Calculated properties

crystal; symmetry; system; method; remark; V/N [Å³/atom]; measured
orthorhombic Ir1 Rh1; Pmmm; -; PET-MAD-S 1.6 (machine-learned potential); -; 14.0; -
monoclinic Ir1 Pt1 Si2; P21/m; ε_biax = +1.5% in the (100) plane; GGA-PBEsol; -; 14.8; -
monoclinic Mg1 Mn1 O1 Se1; Pm; -; MACE-MPA-0 (machine-learned potential); -; 15.9; -
orthorhombic Ni1 Pt1 V1; Imm2; -; MACE-MPA-0 (machine-learned potential); -; 13.2; -
La2AgAl; P4/mmm; at 6 GPa; GGA-PBEsol; -; 23.8; -
tetragonal La1 O4 Y1 Zn1; I4mm; -; SevenNet-0 (machine-learned potential); -; 13.5; -
orthorhombic Si1 Ta1; Cmmm; -; PW91; -; 15.9; -
InH2F; P4/mmm; +1.5% uniaxial strain along [001]; DFT-LDA; -; 15.1; -
monoclinic Co2 Ni1 Ru1 Si8; Cm; -; GFN1-xTB (tight binding); -; 14.7; -
CdO; Fm-3m; -; DFT-LDA; -; 12.4; volume = 12.95 Å³/atom (diffraction)
alpha-Pb3V2O8; C2; -; PBE+U; -; 16.0; Pb3V2O8 (R-3m): volume = 16.27 Å³/atom (diffraction)
monoclinic InGaO3; -; -; DFT-LDA; -; 11.3; InGaO3 (P63/mmc): volume = 11.42 Å³/atom (diffraction)
MnSe; Cmc21; -; GGA-PBEsol; -; 23.2; MnSe (P63mc): volume = 24.70 Å³/atom (diffraction)
hexagonal Li1 Ta1 Y1; P63/mmc; -; GGA-PBE; -; 21.1; -
trigonal Cd3 Se1 Te2; P-3m1; -; GGA-PBEsol; -; 25.5; -
ZrO2; Pnma; -; DFT-LDA; -; 20.5; ZrO2 (P21/c): volume = 11.88 Å³/atom (diffraction)
monoclinic ordered Ga1.5Al1.5N2P; Cm; ε_biax = -2.4% in the (001) plane; PET-MAD-S 1.6 (machine-learned potential); -; 13.1; -
rutile GeO2; P42/mnm; at 15 GPa; GGA-PBEsol; -; 8.9; GeO2 (P42/mnm) at ambient pressure: volume = 9.26 Å³/atom (diffraction)
CuAu-ordered GaAs0.5Sb0.5; -; -; GGA-PBEsol; -; 25.6; -
Ba2ZrTiO6; P4mm; +1% biaxial strain in the (001) plane; rigid-ion Morse (force field); doubtful; 13.9; -
tetragonal B1 In1 P2; P-4m2; ε_biax = +3% in the (001) plane; LAK; -; 19.2; -
HfGe2SiO8; C2/m; -; MACE-MPA-0 (machine-learned potential); -; 9.9; -
hexagonal Co1 Cu5 Ni4; P-6m2; -; GGA-PBE; doubtful; 11.4; -
cubic Ca1 Cs1 H3; Pm-3m; -; r2SCAN+D4; -; 19.3; -
orthorhombic ordered Mg0.25Cd0.375Hg0.375Se; P222; -; GGA-PBE; -; 29.4; -
rhombohedral N8 Sn1 Ti5; R-3m; -; GGA-PBE; -; 11.5; -
V3CrO6; C2; -; PBE+U; -; 10.6; -
Cs2S3; Cmc21; -; r2SCAN meta-GGA; -; 35.1; volume = 34.21 Å³/atom (diffraction)
orthorhombic Cr2 Fe2 Si5 Zr2; Ibam; -; GGA-PBE; -; 13.6; -
trigonal Hf1 S1 Se1; P3m1; -; PET-OMAD-S+D3(BJ) (machine-learned potential); -; 21.4; -
CuPt-ordered In0.5Ga0.5P; R3m; ε_biax = -1.2% in the (10-10) plane; GFN1-xTB (tight binding); -; 23.8; -
hexagonal Bi1 P1 Sr3; P-6m2; -; PET-OMat-S (machine-learned potential); -; 43.4; -